Within LDA, FeCrSiGe (P2_1) (+0.5% (100) biaxial strain) is found to have a net moment of 0.4 μB per atom.

Experimentally, Ni (Fm-3m) has a saturation moment per atom of 0.606 μB (at absolute zero). Within rVV10, Ni (Fm-3m) is found to have a net moment of 0.7 μB per atom.

MnRuCo2Si2 (P-3m1) was studied in GGA-PBEsol, where its net moment equals 0.8 μB per atom.

Within LDA (VWN), Li2Mn3F8 (R-3m) is found to have a net moment of 1.2 μB per atom.

Within GGA-PBEsol, NaGdSSe (R3m) (+3% biaxial strain in the (0001) plane) is found to have a net moment of 1.8 μB per atom.

Within revPBE, Mn3CuZn4 (Im-3m) (-3% (111) biaxial strain) is found to have a net moment of 0.0 μB per atom.

Within r²SCAN, MnCoPd3Ni3 (P-4m2) is found to have a net moment of 1.2 μB per atom.

Within PBE+U, CoGeVO4 (Pnma) is found to have a net moment of 0.0 μB per atom.

Measurements on YMnO3 (hexagonal, P63cm) find a saturation moment per atom of 0.04 μB (in a saturating field, average per Mn over oxygen-deficient strained film on Al2O3 with coexisting ferromagnetic and antiferromagnetic regions, SQUID magnetometry). paraelectric hexagonal YMnO3 (P6_3/mmc) was studied in GGA-PBE, where its net moment equals 0.8 μB per atom.

Within GGA-PBE, Mg3Co11As6P (Pm) is found to have a net moment of 0.0 μB per atom.

Within GGA-PBE, Fe2Rh2In2Pb3 (Fmmm) is found to have a net moment of 0.0 μB per atom.

Within GGA-PBE, Hf3V2Sn3 (P6_3/mcm) is found to have a net moment of 0.0 μB per atom.

Within PBE+U, La4AgFeO8 (Cmmm) is found to have a net moment of 0.0 μB per atom.

YVO3 (P6_3/mmc) was studied in GGA-PBE, where its net moment equals 0.4 μB per atom.

Within LDA, PdNi (P-6m2) (+2.25% biaxial strain in the (10-10) plane, other dimensions held) is found to have a net moment of 0.5 μB per atom.

Within r²SCAN, BaSrMn2O6 (P-6m2) (-2.4% uniaxial strain along [1-100]) (remark: not the ground state) is found to have a net moment of 0.6 μB per atom.

Co5Ag2Cu (P3m1) (-2.25% (0001) biaxial strain) was studied in GGA-PBEsol, where its net moment equals 1.0 μB per atom.

CrWN2 (P-6m2) (-1% (0001) biaxial strain) was studied in GGA-PBEsol, where its net moment equals 0.1 μB per atom.

Experimentally, LiFePO4 (orthorhombic olivine, Pnma) has a saturation moment per atom of 0.6286 μB (single crystal, in a saturating field, 5 K, pulsed-field magnetization). LiFePO4 (Fdd2) was studied in r²SCAN, where its net moment equals 0.6 μB per atom.

Within PBE+U, YAgCr3O8 (P3m1) is found to have a net moment of 0.5 μB per atom.

Within GGA-PBEsol, MnVBiSb (P3m1) (pressure: 2 GPa) is found to have a net moment of 1.1 μB per atom.

Co6BGe4 (P63/mmc) was studied in GGA-PBE, where its net moment equals 0.0 μB per atom.

BaTi2Sb2S (P4/mmm) (-0.8% [001] uniaxial strain) was studied in GGA-PBEsol, where its net moment equals 0.3 μB per atom.

Within GGA-PBE, Zr2Mn12As7 (P-6) is found to have a net moment of 1.3 μB per atom.

In the lab, FePt (P4/mmm) shows a net moment of 1.7 μB/atom. L10 FePt (P4/mmm) was studied in r²SCAN, where its net moment equals 1.7 μB per atom.

In the lab, unstrained CrO2 (P42/mnm) shows a saturation moment per atom of 0.69 μB (0 K). rutile CrO2 (P42/mnm) (+1.5% uniaxial strain along [001]) was studied in PBEsol+U, where its net moment equals 0.7 μB per atom.

Within GGA-PBE, stannite Cu2FeSnS4 is found to have a net moment of 0.5 μB per atom.

As measured, Mn3SnC (Pm-3m) has a saturation moment per atom of 0.42 μB (perovskite, ferromagnetic, per Mn atom). Mn3SnC (Pm-3m) was studied in PW91, where its net moment equals 0.6 μB per atom.

Within r²SCAN, Rb4SrMn3F12 (R-3m) is found to have a net moment of 0.2 μB per atom.

Sn2HfRuO6 (I4/m) was studied in GGA-PBEsol, where its net moment equals 0.2 μB per atom.

Within rev-vdW-DF2, spinel V3O4 is found to have a net moment of 0.6 μB per atom.

Within GGA-PBE, NiPt6Ge (P4/mmm) is found to have a net moment of 0.0 μB per atom.